First-principles data

## monoclinic ordered CdSe0.125S0.375Te0.5 (space group C2, no. 5)
PET-OMat-S (machine-learned potential) results
shear modulus (VRH average): 14.69 GPa
E_Hill: 39.40 GPa
ν (Hill average): 0.342
v_L (polycrystal): 3.412 km/s
polycrystalline shear wave velocity: 1.674 km/s
elastic Debye temperature θ_D: 177.4 K

## tetragonal GeLi2Se4Sr (space group I-42m, no. 121)
PBEsol results
elastic stiffness constant C33: 47.58 GPa
elastic stiffness constant C44: 19.77 GPa
ν (Hill average): 0.278
v_L (polycrystal): 3.832 km/s
polycrystalline shear wave velocity: 2.124 km/s
elastic Debye temperature θ_D: 245.5 K

## orthorhombic Nb2S8SnV (space group Pmm2, no. 25)
HSE06+D3(BJ) results
remark: doubtful: the cells may be in different spin or electronic states, so their differences needn't come from the stated change
average DOS within approximately ±0.4 eV of the Fermi level: 0.130 states/eV per atom
spin polarization near the Fermi level: -44.46 %

## orthorhombic C2H6Br5SeTa (space group Cmc21, no. 36)
MS1 results
harmonic average of the effective mass of holes over crystal directions: 2.239 m₀

## ScRh2PtB (space group P4/mmm)
PET-OMat-S (machine-learned potential) results
cell volume per atom: 14 Å³/atom

## cubic CdIn4La4Li3Mg4 (space group P-43m, no. 215)
GAM results
ΔH_f: -0.2 eV/atom

## rocksalt mercury(II) selenide, at 4.5 GPa
PBEsol results
cell volume per atom: 22 Å³/atom
lab value: HgSe (F-43m) at ambient pressure: volume = 27.98 Å³/atom (diffraction)

## monoclinic ordered K1.5Na0.5AuSb (space group Pm, no. 6)
PBEsol+D3 results
harmonic average of the effective mass of holes over crystal directions: 0.893 m₀

## trigonal Ir7Ni2Rh (space group P3m1, no. 156), +3% uniaxial strain along [0001]
HSE06 results
remark: doubtful: the average over energy may be far from the value at the Fermi level itself, and can even change the other way
average DOS within approximately ±0.2 eV of the Fermi level: 0.911 states/eV per atom

## tetragonal elemental sulfur (space group P42/mnm, no. 136), at 4 GPa
r²SCAN+D3(BJ) results
lattice parameter a: 5.187 angstrom
c: 2.951 angstrom
calculated density: 2.682 g/cm3
mean nearest-neighbour distance: 1.874 angstrom
average distance from the S site to its first coordination shell: 1.874 angstrom
lab value: S (rhombic α, Fddd) at ambient pressure: density = 2.07 g/cm³ (293 K)

## In5Ga3Te4Se4 (space group P3m1), at 4 GPa
r²SCAN+D3(BJ) results
cell volume per atom: 28 Å³/atom

## monoclinic Cd2S2Se3TeZn4 (space group Cm, no. 8), -2% uniaxial strain along [001]
Stillinger-Weber (force field) results
cell volume per atom: 24 Å³/atom